Simulation summary

With PBEsol, we obtain for CuBC₄N₄ (space group P4̄3m) ((110) plane strained biaxially by -2%) a cell volume per atom of 15 Å³ per atom.
Calculations on TaP (space group I4₁md) (-2% strain applied along the [001] axis) with r2SCAN+rVV10 yield a cell volume per atom of 15 Å³ per atom.
With PBEsol, we obtain for TlCaSbBr6 (space group P312) a cell volume per atom of 36 Å³ per atom.
Calculations on GeC (space group P4̄m2) with PET-OMat-S (machine-learned potential) (remark: doubtful: it relaxed to a cell whose proportions differ from the given one's by over 8%) yield a cell volume per atom of 13 Å³ per atom.
Calculations on LiScTiCoCu2Al3 (space group Pm) with r²SCAN yield a cell volume per atom of 14 Å³ per atom.
With r²SCAN, we obtain for NiGe (space group P2₁3) (+2% strain applied along the [111] axis) a cell volume per atom of 13 Å³ per atom. Experiment gives unstrained NiGe (Pnma) a volume of 13.40 Å³/atom (diffraction).
Calculations on BaSrMg₂In₆ (space group C222) ((001) plane strained biaxially by -1.5%) with PET-OMat-S (machine-learned potential) yield a cell volume per atom of 29 Å³ per atom.
Calculations on stannite Ag₂ZnSnS₄ (under an applied pressure of 4.5 GPa) with PBEsol yield a cell volume per atom of 21 Å³ per atom.
Calculations on NbIr (space group P2/m) with MACE-MPA-0 (machine-learned potential) yield a cell volume per atom of 16 Å³ per atom. Experimentally, NbIr (P4/mmm) has a volume of 15.68 Å³/atom (diffraction).
Calculations on ZrRuMnAl (space group F4̄3m) with LDA yield a cell volume per atom of 14 Å³ per atom.
With SCAN+rVV10, we obtain for W₂NbS₅Te (space group P3m1) a cell volume per atom of 20 Å³ per atom.
Calculations on Mg₂Sn₂PAs₃ (space group Cc) with MACE-MPA-0 (machine-learned potential) yield a cell volume per atom of 28 Å³ per atom.
Calculations on Mo₄Rh₈Co₃Ni (space group Cm) with HSE06 (remark: doubtful) yield a cell volume per atom of 13 Å³ per atom.
Calculations on Ga₂Al₂Se₃S (space group P3m1) (under an applied pressure of 3 GPa) with PET-OMAD-S+D3(BJ) (machine-learned potential) yield a cell volume per atom of 21 Å³ per atom.
Calculations on C₁₀H₁₄O₄Pt (space group P1̄) (under an applied pressure of 1.5 GPa) with rVV10 yield a cell volume per atom of 8 Å³ per atom. In the lab, C10H14O4Pt (P-1) at ambient pressure shows a volume of 9.54 Å³/atom (200 K, diffraction).
Calculations on Ca₂BiSbO₆ (space group R3̄) with MACE-MPA-0 (machine-learned potential) yield a cell volume per atom of 15 Å³ per atom.
Calculations on LaNiSb (space group P6₃/mmc) ((101̄0) plane strained biaxially by +2.4%) with r²SCAN yield a cell volume per atom of 24 Å³ per atom.
With LDA, we obtain for FeB (space group P-6m2) (+1.5% uniaxial strain along [1-100]) a cell volume per atom of 8 Å³ per atom. When unstrained FeB (Pnma) is measured, the volume is 8.23 Å³/atom (300 K, diffraction).
With r²SCAN, we obtain for SiO2 (space group P21) a cell volume per atom of 15 Å³ per atom. In the lab, SiO2 (P3221) shows a volume of 12.56 Å³/atom (298 K, diffraction).
Calculations on BaPtO₃ (space group P6₃/mmc) with PBEsol yield a cell volume per atom of 15 Å³ per atom.
With PBEsol, we obtain for Rh2Pd3 (space group R-3m) (-0.8% uniaxial strain along [1-100]) a cell volume per atom of 14 Å³ per atom.
Calculations on TaMnCu6 (space group P4/mmm) with PET-OMat-S (machine-learned potential) yield a cell volume per atom of 13 Å³ per atom.
With MACE-MPA-0 (machine-learned potential), we obtain for cubic PdSe₂ (under an applied pressure of 4 GPa) a cell volume per atom of 19 Å³ per atom. Measurements on PdSe2 (Pbca) at ambient pressure find a volume of 21.20 Å³/atom (diffraction).
With r²SCAN, we obtain for Cd₄PbTe₅ (space group R3̄m) (under an applied pressure of 1.5 GPa) a cell volume per atom of 29 Å³ per atom.
Calculations on Ti₃Ni₂Ga₃ (space group P6̄2m) with r²SCAN yield a cell volume per atom of 14 Å³ per atom.
Calculations on Ag₄PbBi (space group F4̄3m) with SevenNet-l3i5 (machine-learned potential) yield a cell volume per atom of 22 Å³ per atom.
With PBEsol, we obtain for Fr2PtF5 (space group P4/mmm) a cell volume per atom of 23 Å³ per atom.
With r²SCAN, we obtain for CaLaSe₂ (space group P4/mmm) ((001) plane strained biaxially by -0.75%) a cell volume per atom of 27 Å³ per atom.
With PET-MAD-S 1.6 (machine-learned potential), we obtain for ZrTa₅B₆ (space group C2/m) a cell volume per atom of 13 Å³ per atom.
With r2SCAN+D3(BJ)-ATM, we obtain for Ti3Ir (space group P4/mmm) a cell volume per atom of 15 Å³ per atom. Measurements on Ti3Ir (Pm-3n) find a volume of 15.71 Å³/atom (diffraction).
With MACE-MPA-0 (machine-learned potential), we obtain for ScCsMo₂O₈ (space group P3̄m1) a cell volume per atom of 21 Å³ per atom.
Calculations on Cu₂Se₃ (space group Cmcm) ((010) plane strained biaxially by +2.4%) with rev-vdW-DF2 yield a cell volume per atom of 21 Å³ per atom.